At the DFT (r2SCAN) level, ZrV2TaN4 (space group P2/m) shows a volume per atom of 10.4 Å³ per atom.
At the AM05 level, Be3CdTe4 (space group P-43m) shows a volume per atom of 25.0 Å³ per atom.
According to PBEsol+SOC, LaPtAs (space group P-6m2) has a density of states within about 0.2 eV of the Fermi energy of 0.382 states/eV per atom and a Fermi-surface average of vF of 3.548 10⁵ m/s.
At the rVV10 level, Au2Br3Cl (space group Pm) (P = 2 GPa) shows a volume per atom of 26.2 Å³ per atom.
According to PET-MAD-S 1.6 (machine-learned potential), CsLi2As (space group R-3m) has a G_Hill of 13.71 GPa, a Young's modulus (Voigt–Reuss–Hill average) of 33.34 GPa, a C11 of 64.47 GPa, a C12 of 7.31 GPa, a C13 of 2.05 GPa and a C33 of 33.97 GPa.
At the hybrid DFT (HSE06) level, TiAl (titanium monoaluminide) (space group Pnma) shows a density of states within about 0.2 eV of the Fermi energy of 0.340 states/eV per atom.
According to hybrid DFT (HSE06), ScGaO3 (space group C2/m) has a formation energy from the elements of -2.58 eV/atom.
At the DFT (r2SCAN) level, MgHg2Zn3Te6 (space group P3m1) shows an effective mass of electrons of 0.08 m_e.
At the DFT-PBEsol level, cubic mercuric telluride (space group F-43m) (-1% axial strain in the [110] direction) (remark: doubtful: the differences between the cells may be largely numerical noise or rounding) shows a lattice thermal conductivity at 300 K, averaged over x, y and z of 2.177 W/(m·K) and a direction-averaged lattice contribution to the thermal conductivity at 300 K with every element isotopically pure of 2.187 W/(m·K). As measured, unstrained HgTe (zincblende, F-43m) has a thermal conductivity of 2.1 W/(m K) (polycrystal, 293 K, lattice part).
At the DFT (LDA) level, MoAl5 (space group R-3c) shows a density of states within about 0.4 eV of the Fermi energy of 0.268 states/eV per atom.
At the DFT-PBEsol level, calcium titanate-type magnesium aluminum oxide shows a static relative permittivity of 14.7. Measurements on MgAl2O4 (Fd-3m) find a static permittivity of 8.75 (microwave dielectric measurement).
At the hybrid DFT (HSE06) level, BaSr2CaO4 (space group Cmmm) shows a ρ_calc of 5.029 g/cm3, a ⟨dNN⟩ of 2.533 Å, an a-axis lattice constant of 7.322 Å, a b-axis lattice constant of 10.33 Å, a c-axis length of 3.639 Å and a mean separation ⟨d⟩ between strontium and its 6 closest neighbors of 2.584 Å.
According to DFT (r2SCAN), K2HfTeO6 (space group Fm-3m) has a static relative permittivity of 15.8.
According to PET-OMat-S (machine-learned potential), BaNi2As2 (space group P-3m1) has a G_Hill of 28.06 GPa, a Young's modulus (Voigt–Reuss–Hill average) of 74.33 GPa, a C11 of 105.3 GPa, a C12 of 49.80 GPa, a C13 of 49.69 GPa and a C33 of 128.4 GPa.
At the HSE06+BSE level, Mg3CdO4 (space group C2/m) shows an EB of the lowest-lying direct exciton of 0.412 eV and a n(589 nm) with excitonic effects of 1.917.
According to DFT-PBEsol, LaMgNi2Ga2 (space group P-3m1) (P = 6 GPa) has a frequency of the lowest Γ-point optical mode (negative values denote imaginary frequencies) of 90.22 cm-1.